Simulation summary

At the DFT (PBE) level, Ti₃VO₈ in Immm, no. 71 (-0.5% uniaxial strain along [010]) shows a lattice constant a of 5.901 Å, a lattice constant b of 6.499 Å, a lattice constant c of 6.558 Å, a density of 4.259 g/cm³, a mean distance to the nearest neighbour of 1.944 Å and a shortest distance from O to its first shell of neighbours of 1.928 Å. At the DFT (PBE) level, SbTe4 in P4/mcc (-1.5% biaxial strain in the (001) plane) shows a lattice constant a of 6.376 Å, a lattice constant c of 8.152 Å, a density of 6.335 g/cm³, a mean distance to the nearest neighbour of 2.950 Å, a shortest distance from Te to its first shell of neighbours of 2.880 Å and a longest distance from Te to its first shell of neighbours of 2.880 Å. At the DFT (PBE) level, TiAlNb5Ru7 in Amm2 (+2% uniaxial strain along [010]) shows a lattice constant a of 3.076 Å, a lattice constant b of 4.508 Å, a lattice constant c of 31.44 Å, a density of 9.497 g/cm³, a mean distance to the nearest neighbour of 2.663 Å and a shortest distance from Nb to its first shell of neighbours of 2.629 Å. At the DFT (PBE) level, Hf5VCN5 in P3m1 (at 8 GPa) shows a lattice constant a of 3.169 Å, a lattice constant c of 15.31 Å, a density of 12.79 g/cm³, a mean distance to the nearest neighbour of 2.216 Å and a mean distance from the V site to its 6 nearest neighbours of 2.146 Å. In experiments on unstrained Cs4Au6S5 (P31m), a = 10.243 Å (single crystal, single-crystal X-ray diffraction). According to DFT (PBEsol), Cs₄Au₆S₅ in P31m, no. 157 (+4.5% biaxial strain in the (0001) plane) has a lattice constant a of 10.73 Å, a lattice constant c of 5.054 Å, a density of 6.178 g/cm³, a mean distance to the nearest neighbour of 2.651 Å, a shortest distance from Cs to its first shell of neighbours of 3.567 Å and a longest distance from Cs to its first shell of neighbours of 4.616 Å. At the DFT (PBEsol) level, ScGaO₃ in P6₃/mmc, no. 194 (-1% uniaxial strain along [0001]) shows a lattice constant a of 3.300 Å, a lattice constant c of 11.62 Å, a density of 4.932 g/cm³, a mean distance to the nearest neighbour of 1.965 Å, a shortest distance from Sc to its first shell of neighbours of 2.136 Å and a longest distance from Sc to its first shell of neighbours of 2.136 Å. According to r2SCAN meta-GGA, Sn2GeSi2 in Imm2 (-1.2% uniaxial strain along [100]) has a lattice constant a of 4.102 Å, a lattice constant b of 4.211 Å, a lattice constant c of 30.04 Å, a density of 4.687 g/cm³, a mean distance to the nearest neighbour of 2.502 Å and a shortest distance from Sn to its first shell of neighbours of 2.584 Å. At the rev-vdW-DF2 level, Pt₃SeS₅ in P3m1, no. 156 shows a lattice constant a of 3.616 Å, a lattice constant c of 14.75 Å, a density of 8.198 g/cm³, a mean distance to the nearest neighbour of 2.423 Å, a shortest distance from Pt to its first shell of neighbours of 2.410 Å and a longest distance from Pt to its first shell of neighbours of 2.495 Å. At the DFT (PBE) level, a sheet of WMoSe₄ shows a lattice constant a of 3.319 Å, a lattice constant b of 5.750 Å, a mean distance to the nearest neighbour of 2.543 Å and a height between the outermost atoms of 3.349 Å. According to DFT (PBEsol), BC₂N in P222₁, no. 17 has a lattice constant a of 3.582 Å, a lattice constant b of 3.632 Å, a lattice constant c of 3.587 Å, a density of 3.475 g/cm³, a mean distance to the nearest neighbour of 1.547 Å and a shortest distance from B to its first shell of neighbours of 1.572 Å. According to DFT (PBE), L10 TiGa has a lattice constant a of 2.816 Å, a lattice constant c of 3.976 Å, a density of 6.191 g/cm³ and a mean distance to the nearest neighbour of 2.814 Å. According to PBE+U, Li6TiCr2F18 in P-3m1 has a lattice constant a of 8.711 Å and a lattice constant c of 4.492 Å. According to r²SCAN+D3(BJ), W₄SSe₆Te in Cm, no. 8 (-2.25% biaxial strain in the (100) plane) has a lattice constant a of 27.21 Å, a lattice constant b of 3.237 Å, a lattice constant c of 5.601 Å, a density of 9.416 g/cm³, a mean distance to the nearest neighbour of 2.502 Å and a shortest distance from W to its first shell of neighbours of 2.393 Å. Experimentally, Ti2Ga (P63/mmc) has a = 4.51, c = 5.5 Å (diffraction). At the DFT (PBE) level, Ti2Ga in P63/mmc shows a lattice constant a of 4.527 Å, a lattice constant c of 5.470 Å, a density of 5.661 g/cm³ and a mean distance to the nearest neighbour of 2.654 Å. According to DFT (PBE), WVO₄ in Pmma, no. 51 has a lattice constant a of 5.808 Å, a lattice constant b of 3.942 Å, a lattice constant c of 9.157 Å, a density of 4.732 g/cm³, a mean distance to the nearest neighbour of 1.871 Å and a shortest distance from W to its first shell of neighbours of 1.883 Å. According to DFT (PBE), CuPt-ordered InGaAs2 in R3m (+1% biaxial strain in the (0001) plane) has a lattice constant a of 4.263 Å, a lattice constant c of 20.63 Å, a density of 5.130 g/cm³, a mean distance to the nearest neighbour of 2.547 Å, a shortest distance from Ga to its first shell of neighbours of 2.485 Å and a longest distance from Ga to its first shell of neighbours of 2.576 Å. At the DFT (PBE) level, RuNbO₄ in Cmmm, no. 65 (+1.2% biaxial strain in the (001) plane) shows a lattice constant a of 6.778 Å, a lattice constant b of 6.815 Å, a lattice constant c of 3.016 Å, a density of 6.150 g/cm³, a mean distance to the nearest neighbour of 2.022 Å and a shortest distance from Ru to its first shell of neighbours of 2.036 Å. According to r2SCAN meta-GGA, TiMoN₂ in Cc, no. 9 (-0.75% biaxial strain in the (100) plane) has a lattice constant a of 5.789 Å, a lattice constant b of 9.949 Å, a lattice constant c of 5.471 Å, a density of 7.245 g/cm³, a mean distance to the nearest neighbour of 2.125 Å and a shortest distance from N to its first shell of neighbours of 2.104 Å. At the DFT (PBE) level, a sheet of V₂O₂ClBr shows a lattice constant a of 3.402 Å, a lattice constant b of 3.796 Å, a mean distance to the nearest neighbour of 2.130 Å, a height between the outermost atoms of 5.322 Å, a shortest distance from V to its first shell of neighbours of 1.966 Å and a longest distance from V to its first shell of neighbours of 2.381 Å. At the r2SCAN meta-GGA level, Ti2Si3C5 in P3m1 (at 4 GPa) shows a lattice constant a of 3.151 Å, a lattice constant c of 13.04 Å, a density of 3.555 g/cm³, a mean distance to the nearest neighbour of 1.904 Å, a shortest distance from Ti to its first shell of neighbours of 1.967 Å and a longest distance from Ti to its first shell of neighbours of 2.077 Å. At the DFT (PBEsol) level, MoVN2 in P4/mmm (at 20 GPa) shows a lattice constant a of 2.919 Å, a lattice constant c of 4.125 Å, a density of 8.262 g/cm³, a mean distance to the nearest neighbour of 2.063 Å, a shortest distance from V to its first shell of neighbours of 2.063 Å and a longest distance from V to its first shell of neighbours of 2.064 Å. According to DFT (PBE), CdZnSeTe in P3m1, no. 156 (+2.25% biaxial strain in the (11-20) plane) has a lattice constant a of 4.416 Å, a lattice constant c of 7.311 Å, a density of 5.276 g/cm³, a mean distance to the nearest neighbour of 2.604 Å, a shortest distance from Zn to its first shell of neighbours of 2.517 Å and a longest distance from Zn to its first shell of neighbours of 2.709 Å. Experimentally, NaOH (Cmcm) at ambient pressure has a density of 2.03 g/cm³. Experimentally, NaOH (alpha, orthorhombic, Cmcm) has a = 3.404 Å (300 K, Cmcm setting, synchrotron powder X-ray diffraction, on the paper's own axes). According to DFT (PBE), α-NaOH in Cmcm (at 6 GPa) has a lattice constant a of 3.273 Å, a lattice constant b of 9.822 Å, a lattice constant c of 3.450 Å, a density of 2.420 g/cm³, a mean distance to the nearest neighbour of 1.411 Å and a shortest distance from O to its first shell of neighbours of 0.973 Å. At the DFT (PBE) level, Hf₂MoMnAl₂ in Amm2, no. 38 (-1% biaxial strain in the (010) plane) shows a lattice constant a of 8.526 Å, a lattice constant b of 5.288 Å, a lattice constant c of 8.818 Å, a density of 9.387 g/cm³, a mean distance to the nearest neighbour of 2.674 Å and a shortest distance from Mo to its first shell of neighbours of 2.496 Å. At the DFT-LDA level, MgZnO2 in P-4m2 (-2% biaxial strain in the (001) plane) shows a lattice constant a of 3.152 Å, a lattice constant c of 4.567 Å, a density of 4.453 g/cm³, a mean distance to the nearest neighbour of 1.943 Å, a shortest distance from Zn to its first shell of neighbours of 1.952 Å and a longest distance from Zn to its first shell of neighbours of 1.952 Å. In experiments on Sm (P63/mmc), a = 3.663, c = 5.845 Å (β, hcp, phase stable above 734 C) and the density is 7.353 g/cm³ (β (hcp), 723 K). At the DFT (PBE) level, Sm in P6₃/mmc, no. 194 shows a lattice constant a of 3.814 Å, a lattice constant c of 6.126 Å, a density of 6.471 g/cm³ and a mean distance to the nearest neighbour of 3.772 Å. At the r2SCAN meta-GGA level, Li₂Mn₃GaO₈ in R3̄m, no. 166 (at 16 GPa) shows a lattice constant a of 5.538 Å, a lattice constant c of 13.94 Å, a density of 5.064 g/cm³, a mean distance to the nearest neighbour of 1.860 Å, a shortest distance from Ga to its first shell of neighbours of 1.941 Å and a longest distance from Ga to its first shell of neighbours of 1.941 Å. In experiments on SiC (mixed 4H and 6H, P63mc), the density is 3.21 g/cm³ (ceramic, sintered with 1.5 wt% C added, about 0.6 wt% O in powder). According to DFT (PBEsol), SiC in P3m1, no. 156 has a lattice constant a of 2.969 Å, a lattice constant c of 16.64 Å, a density of 3.144 g/cm³, a mean distance to the nearest neighbour of 1.845 Å and a shortest distance from Si to another atom of 1.838 Å. At the r2SCAN meta-GGA level, TiW2NbO8 in Pmmm shows a lattice constant a of 2.829 Å, a lattice constant b of 6.856 Å, a lattice constant c of 6.919 Å, a density of 7.876 g/cm³, a mean distance to the nearest neighbour of 1.984 Å and a shortest distance from W to its first shell of neighbours of 1.968 Å. In experiments on In2O (phase not stated) at ambient pressure, the density is 6.99 g/cm³. At the r2SCAN meta-GGA level, In2O in Pn-3m (at 2 GPa) shows a lattice constant a of 4.984 Å, a density of 6.590 g/cm³, a mean distance to the nearest neighbour of 2.158 Å and a mean distance from the In site to its 2 nearest neighbours of 2.158 Å. Experimentally, LuPO4 (I41/amd) at ambient pressure has a density of 6.53 g/cm³. Experimentally, LuPO4 (zircon, I41/amd) at ambient pressure has a = 6.798, c = 5.961 Å. At the DFT (PBEsol) level, xenotime-type LuPO₄ (at 15 GPa) shows a lattice constant a of 6.590 Å, a lattice constant c of 5.850 Å, a density of 7.057 g/cm³, a mean distance to the nearest neighbour of 1.634 Å, a shortest distance from O to its first shell of neighbours of 1.528 Å and a longest distance from O to its first shell of neighbours of 1.528 Å. At the DFT (PBEsol) level, HfTiV2Si4 in Pmmm shows a lattice constant a of 3.523 Å, a lattice constant b of 4.288 Å, a lattice constant c of 7.449 Å, a density of 6.502 g/cm³ and a mean distance to the nearest neighbour of 2.518 Å.